Simulation summary

beta1-Cu3Al [Fm-3m], (110) surface, 8.3 Å film; DFT-r2SCAN (remark: doubtful: it includes the strain energy of another functional's geometry); surface energy: 1.59 J/m2
tetragonal intermetallic Fe2CoNi [No. 123], (110) face, 6.2 Å thick layer; DFT-PBE; work function: 4.77 eV
monoclinic ordered AlTa0.5Nb0.5O4 [No. 8]; MACE-MPA-0 (machine-learned potential); atomic volume: 12.4 A^3/atom
trigonal ordered MoS0.5Te1.5 [No. 156], neutral interstitial hydrogen atom, 24-atom host supercell; rev-vdW-DF2; greatest distance moved by any host atom: 0.076 Å
rhombohedral scandium niobium carbide ScNbC2 [No. 166], (11-20) face, 9.6 Å thick layer; DFT-PBE; work function: 3.45 eV
TaSi2 (tantalum disilicide), (001) slab, ≈8 Å thick, Si → Al substitution at the outermost Si sites; rVV10; work function: 3.28 eV
tetragonal intermetallic PtAu [No. 123]; DFT-PBE; D(E) averaged from about 0.2 eV below to about 0.2 eV above EF: 1.036 states/eV per atom
ZrTiO4 [Pmn21], (100) surface, 3.9 Å film; HSE06+D3(BJ); calculated lowest direct bandgap: 5.946 eV; vs measured: bulk ZrTiO4 (alloy, Pbcn): band gap = 3.65 eV (diffuse reflectance at room temperature)